First-principles data

According to PBE+D3(BJ), indium-site mercury (HgIn) in corundum-type In2O3 (1/12 substitution) (remark: doubtful: it includes the strain energy of another functional's geometry) has a substitutional energy of 3.99 eV.
Experimentally, bulk W0.5Mo0.5Se2 (alloy, P63/mmc) has a smallest direct gap of 1.6 eV (80 K, reflectance). At the r2SCAN+D3(BJ) level, a sheet of ordered W0.5Mo0.5Se2 (space group C2/m) (number of layers: 1) shows a computed smallest direct gap of 1.597 eV.
At the GGA-PBE level, the (11-20) face of In3As2Sb (space group P3m1) (4.4 Å thick) shows a VBM depth below vacuum of 4.84 eV.
According to GGA-PBE, the (110) face of BiTaO4 (space group I41/amd) (7.9 Å thick) (remark: doubtful: it includes the strain energy of another functional's geometry) has a γ_surf of 0.53 J/m2.
At the TPSS level, a neutral Li interstitial in LiCl (space group Immm) (under +1.6% of biaxial strain in the (110) plane, 32-atom cell) shows a net magnetic moment of the simulation cell (spin only) of 1 μB and a largest atomic spin magnetic moment of 0.039 μB.
At the GGA-PBEsol level, the (110) surface of L10 CoNi (space group P4/mmm) (8.6 Å film) shows a D(E) averaged from about 0.2 eV below to about 0.2 eV above E_F of 1.295 states/eV per atom, a DOS spin polarization near E_F of -80.02 % and a largest atomic spin magnetic moment of 1.945 μB.
At the GGA-PBE level, the (110) surface of 3C-SiC (space group F-43m) (6.2 Å film, hydrogen-capped) shows a VBM depth below vacuum of 5.16 eV.
At the PBE0@PBE level, InGa4AlP6 (space group P3m1) shows a computed width of the largest electronic gap close to E_F of 2.373 eV and a computed energy gap between occupied and unoccupied states of 2.373 eV.
According to GGA-PBEsol, Rh3CoNi2 (space group R32) has a formation energy of 0.07 eV atom⁻¹.
According to GGA-PBE, a sheet of AlBN2 has a VBM depth below vacuum of 5.30 eV.
At the GGA-PBE level, Ti2NP (space group R-3m) shows a softest optical mode frequency at q = 0 (negative if unstable) of 198.1 cm⁻¹.
According to GGA-PBE, Co substituting for Fe in zinc-blende FeN (space group F-43m) (1 in 16) (remark: doubtful: it includes the strain energy of another functional's geometry) has a substitutional energy of 0.20 eV.
According to TPSS, NbVC (space group P3m1) (remark: doubtful: the average over energy may be far from the value at the Fermi level itself, and can even change the other way) has a D(E) averaged from about 0.4 eV below to about 0.4 eV above E_F of 0.599 states/eV per atom.
At the PBE+D3(BJ) level, selenium-site arsenic (AsSe) in NbWS3Se (space group P3m1) (11.1% As doping) (remark: doubtful) shows a D(E) averaged from about 0.4 eV below to about 0.4 eV above E_F of 0.451 states/eV per atom.
According to GGA-PBE, substitutional antimony (SbSi) in beta-tin Si (1/48 substitution) has a D(E) averaged from about 0.4 eV below to about 0.4 eV above E_F of 0.374 states/eV per atom.
At the GGA-PBE level, the (11-20) face of MgScGaO4 (space group R3m) (8.3 Å thick) shows a γ_surf of 1.14 J/m2.